With HISS, we obtain for HgCuLiSiS₄ (I4̄) a calculated direct gap E_g,dir of 2.803 eV.
With AM05, we obtain for ordered Cd₀.₅Zn₀.₅Te (Pmm2) ((001) in-plane biaxial strain of +2%, no out-of-plane cell relaxation) a calculated direct gap E_g,dir of 0.665 eV.
Calculations on 2H-tungsten diselenide (under uniaxial strain of +1.5% in the [112̄0] direction) with HSE06+D3(BJ) yield a calculated direct gap E_g,dir of 1.853 eV. As measured, unstrained WSe2 (P63/mmc) has a smallest direct gap of 1.62 eV (spectroscopic ellipsometry).
Calculations on CdAu₂I₄ (I4̄2m) with r2SCAN yield a calculated direct gap E_g,dir of 1.246 eV.
Calculations on Al5Bi2AsSb2 (R3m) with evGW0@r²SCAN yield a calculated direct gap E_g,dir of 0.770 eV.
With HSEsol+SOC, we obtain for SnZnCu₂Se₃Te (Cm) (biaxially strained by -2.4% in the (001) plane) (remark: doubtful) a calculated direct gap E_g,dir of 0.361 eV.
Calculations on AlInCaSe₄ (I4̄) with WC yield a calculated direct gap E_g,dir of 2.270 eV.
Calculations on Sr3P2 (P-3m1) with HSE06 yield a calculated direct gap E_g,dir of 1.790 eV.
With RS-DDH, we obtain for GeBi₂Se₄ (R3̄m) (P = 1.5 GPa) a calculated direct gap E_g,dir of 0.471 eV.
With HSE06, we obtain for ordered Si₀.₅Ge₀.₂₅Sn₀.₂₅ (R3m) (biaxially strained by +0.8% in the (0001) plane) a calculated direct gap E_g,dir of 0.472 eV.
Calculations on SnKS₃ (P1̄) with r2SCAN yield a calculated direct gap E_g,dir of 1.985 eV.
Calculations on AsSI (arsenic sulfoiodide) (P3m1) with rev-vdW-DF2 yield a calculated direct gap E_g,dir of 1.505 eV.
With HSE06, we obtain for ordered Ge₀.₇Si₀.₃ (R3m) (biaxially strained by +1.6% in the (112̄0) plane) a calculated direct gap E_g,dir of 1.085 eV, a ΔE vs. the undeformed cell of 6.474 meV per atom and a mean in-plane stress σ_∥ (positive = tensile) of 2.876 GPa.
With r²SCAN+rVV10, we obtain for Cd₃PBrI₂ (Pm) a calculated direct gap E_g,dir of 1.661 eV.
With GW (G0W0 from r²SCAN), we obtain for CsRbPb2F6 (Pm) a calculated direct gap E_g,dir of 6.593 eV.
With HSE06, we obtain for Al₂GaN₃ (P3̄m1) (shear strain of +2.4% between the [0001] and [11̄00] directions) a calculated direct gap E_g,dir of 5.391 eV. Experiment gives Al2GaN3 (alloy, P63mc) a band gap of 4.87 eV (film, optical transmittance and reflectance).
With HSE06+D3(BJ), we obtain for 1T-SnSSe a calculated direct gap E_g,dir of 2.226 eV.
With HSE06+D3(BJ), we obtain for Sb4S5 (P21) (at 2 GPa) a calculated direct gap E_g,dir of 1.858 eV.
Calculations on Pb₂Sb₂O₄BrCl (Amm2) ([001] axis strained by +1.6%, remaining dimensions unchanged) with HSE06 yield a calculated direct gap E_g,dir of 2.894 eV.
With r²SCAN0, we obtain for PbSrTeO₆ (P312) (shear strain of +4.5% between the [0001] and [112̄0] directions) a calculated direct gap E_g,dir of 4.465 eV.
Calculations on α-silver gallium oxide with r²SCAN+D4 yield a calculated direct gap E_g,dir of 2.346 eV. In the lab, AgGaO2 (β, cristobalite structure, Pna21) shows a band gap of 2.18 eV.
With HSE12, we obtain for SrHfSi2O7 (Cmcm) a calculated direct gap E_g,dir of 6.851 eV.
Calculations on GaNaSe₂ (I4̄2d) with B3LYP (remark: doubtful: it relaxed to a cell whose proportions differ from the given one's by over 8%) yield a calculated direct gap E_g,dir of 2.959 eV.
With r²SCANh, we obtain for Ga₃PAsSb (Cm) a calculated direct gap E_g,dir of 0.569 eV.